First-principles data

DFT-r2SCAN run on RhIrCa2N2 (Pmmm, no. 47) finished: volume = 16.2 Å³ per atom
PET-OMat-S (machine-learned potential) run on IrRuMoSi3 (Pmm2, no. 25) finished: volume = 16.0 Å³ per atom
DFT-HSE06 run on titanium trialuminide (Pmmm, no. 47) finished: volume = 16.1 Å³ per atom
DFT-r2SCAN run on Al2In (C2/m, no. 12) finished: volume = 19.4 Å³ per atom
DFT-HSE06 run on Sc5Al3N8 (Pmmm) finished: volume = 10.3 Å³ per atom
vdW-DF-cx run on Nb6Cr (C2/m), +1% uniaxial strain along [100] finished: volume = 16.8 Å³ per atom
PET-MAD-S 1.6 (machine-learned potential) run on RbLi2InBr4Cl2 (P-1) finished: volume = 30.9 Å³ per atom
DFT-HSE06 run on AgKC2 (P4/mmm, no. 123), -1.5% equibiaxial strain in (110) finished: volume = 24.1 Å³ per atom
DFT-r2SCAN run on ZnCdO2 (R3m, no. 160) finished: volume = 13.9 Å³ per atom
DFT-r2SCAN run on low cristobalite (silicon(IV) oxide), -1% equibiaxial strain in (100) finished: volume = 14.1 Å³ per atom [observed: unstrained SiO2 (P41212): volume 14.35 Å³/atom (diffraction)]
PET-OMat-S (machine-learned potential) run on ULi3O4 (I4/mmm, no. 139), ε_[100] = +1%, uniaxial finished: volume = 10.7 Å³ per atom
DFT-HSE06 run on Ru4C2SSe (P-6m2, no. 187) finished: volume = 12.5 Å³ per atom
DFT-r2SCAN run on RuLaBa2O6 (R-3, no. 148), -0.75% equibiaxial strain in (0001) (remark: not the ground state) finished: volume = 15.6 Å³ per atom [observed: unstrained RuLaBa2O6 (P-1): volume 15.59 Å³/atom (diffraction)]
DFT-HSE06 run on SnCoMn2 (F-43m, no. 216), -2% equibiaxial strain in (111) finished: volume = 14.8 Å³ per atom
rMS-RPBEl run on BiInScO2 (I4mm, no. 107), -2.4% equibiaxial strain in (001) finished: volume = 18.1 Å³ per atom
DFT-PBEsol run on spinel nickel orthogermanate, -2% equibiaxial strain in (001) finished: volume = 9.7 Å³ per atom
DFT-r2SCAN run on B19 IrMo (Pmma, no. 51) finished: volume = 14.7 Å³ per atom [observed: volume 14.64 Å³/atom (diffraction)]
BEEF-vdW run on RhAlCu4 (P4/mmm) finished: volume = 13.0 Å³ per atom
DFT-r2SCAN run on AlV2 (I4/mmm, no. 139) finished: volume = 14.0 Å³ per atom
r2SCANh run on KTlGeCl6 (F-43m) finished: volume = 26.0 Å³ per atom
DFT-r2SCAN run on Al2SSe2 (Cc), -1% biaxial strain in the (010) plane finished: volume = 24.0 Å³ per atom
DFT-PBEsol run on SnZnRhRu (F-43m, no. 216) finished: volume = 14.7 Å³ per atom
LDA+U run on HgCdSe2 (Cm, no. 8) finished: volume = 27.8 Å³ per atom
LC-ωPBE run on full-Heusler NbFe2Al (Fm-3m), -1% biaxial strain in the (110) plane finished: volume = 12.0 Å³ per atom
DFT-PBEsol run on Al4P3Sb (Amm2, no. 38), ε_[100] = -1%, uniaxial finished: volume = 22.3 Å³ per atom
HISS run on BC8 germanium finished: volume = 20.7 Å³ per atom [observed: Ge (Fd-3m): volume 22.64 Å³/atom (298 K, diffraction)]
DFT-r2SCAN run on GaAu5Sb (P4/mmm, no. 123) finished: volume = 19.2 Å³ per atom
GFN1-xTB (tight binding) run on AlB3N4 (Cm, no. 8), ε_[100] = +1.6%, uniaxial (remark: doubtful: it relaxed to a cell whose proportions differ from the given one's by over 8%) finished: volume = 9.6 Å³ per atom
DFT-r2SCAN run on Ag2Sr2PAs (P-6m2, no. 187), at 4 gigapascals finished: volume = 22.6 Å³ per atom
r2SCAN+D4 run on CdZn3S4 (Pm-3m, no. 221) finished: volume = 17.2 Å³ per atom
DFT-PBEsol run on RhAu2CsCl6 (R-3, no. 148), at 6 gigapascals finished: volume = 22.6 Å³ per atom
SCAN run on MoZr3Hf2N6 (P-62m, no. 189) finished: volume = 11.4 Å³ per atom